Simulation summary

CaBiCuS3 (space group P21/m) by r2SCAN meta-GGA (remark: without LO-TO splitting) -> highest zone-center phonon frequency 284 cm-1
SnCrPdO6 (space group P4_2nm) by r2SCAN meta-GGA (remark: without LO-TO splitting) -> highest zone-center phonon frequency 759 cm-1
VCo3Se4 (space group R3m) by r2SCAN meta-GGA (remark: has imaginary modes; without LO-TO splitting) -> highest zone-center phonon frequency 337 cm-1
pyrite-type tin dioxide (space group Pa-3) by r2SCAN meta-GGA (remark: without LO-TO splitting) -> highest zone-center phonon frequency 656 cm-1; vs experimental value: SnO2 (rutile, P42/mnm): highest zone-centre phonon = 779.5 cm⁻¹ (powder, 80 K, Raman spectroscopy)
strontium yttrium tantalate (Sr2YTaO6) (space group I4/m) by r2SCAN meta-GGA (remark: has imaginary modes; without LO-TO splitting) -> highest zone-center phonon frequency 824 cm-1
monoclinic AlGaO3 by r2SCAN meta-GGA (remark: without LO-TO splitting) -> highest zone-center phonon frequency 801 cm-1
Ag3Sc3HfS8 (space group C2/m) by r2SCAN meta-GGA (remark: has imaginary modes; without LO-TO splitting) -> highest zone-center phonon frequency 328 cm-1
SrYAgTe2S (space group Cmcm) by r²SCAN+rVV10 (remark: without LO-TO splitting) -> highest zone-center phonon frequency 240 cm-1
CoMg14CuO16 (space group Pmmm) by r²SCAN+U (remark: has imaginary modes; without LO-TO splitting) -> highest zone-center phonon frequency 625 cm-1
TlBa3Br (space group P2_1/m) by r²SCAN+rVV10 (remark: without LO-TO splitting) -> highest zone-center phonon frequency 104 cm-1
Ba2CoF6 (space group I4/mmm) by r²SCAN+U (remark: without LO-TO splitting) -> highest zone-center phonon frequency 479 cm-1
PbTl4Te3 (space group I4/mcm) by r²SCAN+rVV10 (remark: has imaginary modes; without LO-TO splitting) -> highest zone-center phonon frequency 102 cm-1